Computed values

BaAl2O4 in P6322 by PBE0 => calculated minimum direct band gap 6.497 eV [lab value: BaAl2O4 (P63): band gap 5.8 eV (approximate)]
Rb2LiCrI6 in P-3m1 by WC (remark: doubtful) => me* 0.99 m_e
TaNbRuCo3 in R3m, biaxially strained by +0.8% in the (11-20) plane by GGA-PBEsol (remark: doubtful) => magnetic moment 0.09 μB per atom
nitrosyl chloride in Pnma, 4 GPa by HSE06+D3 => longest O–X distance (X = first-shell neighbor) 1.114 Å, relative volume variation -19.38 %
W3ReS7Te in P3m1 by r²SCAN+rVV10 => calculated VBM–CBM gap 0.00 eV
Hf4MoS8Te2 in P3m1 by optB86b-vdW => electronic DOS in a window of about ±0.4 eV centered on the Fermi energy 0.341 states/eV per atom
C4H21NO6 in P2_1/m, 0.5 GPa by r²SCAN+D4 => atomic volume 7.4 A^3/atom [lab value: C4H21NO6 (P21/m) at ambient pressure: volume 8.33 Å³/atom (150 K, diffraction)]
4H-zinc selenide in P6_3mc, initial symmetry P63mc, configuration 2 by MS2 (remark: doubtful: it includes the strain energy of another functional's geometry) => E − E(P63mc, form 1) 0.840 meV/atom
PdCuSn6 in R-3 by LDA => calculated VBM–CBM gap 0.00 eV
NaErTe2 in R-3m by MACE-MPA-0 (machine-learned potential) => enthalpy of formation -1.34 eV/atom
1T-platinum diselenide in P-3m1, uniaxially strained by +0.5% along [11-20] by LDA => atomic volume 19.8 A^3/atom [lab value: unstrained PtSe2 (P-3m1): volume 20.18 Å³/atom (diffraction)]
TiFe3Tl2 in P4/mmm by r²SCAN (remark: doubtful) => calculated VBM–CBM gap 0.00 eV
NaLi2Rh3Se6 in R-3 by GGA-PBEsol (remark: doubtful) => mean clamped-ion dielectric constant 17.80, static refractive index n(0) averaged over directions 4.219
CuAl2AsSe2 in I-4m2 by GGA-PBEsol => atomic volume 21.9 A^3/atom
ScTaMoIr in F-43m by HSE => bulk modulus 216 GPa
In6GaBi in P4/mmm, biaxially strained by -3% in the (100) plane by GGA-PBEsol => electronic DOS in a window of about ±0.2 eV centered on the Fermi energy 0.479 states/eV per atom, average in-plane stress (tensile positive) -0.286 GPa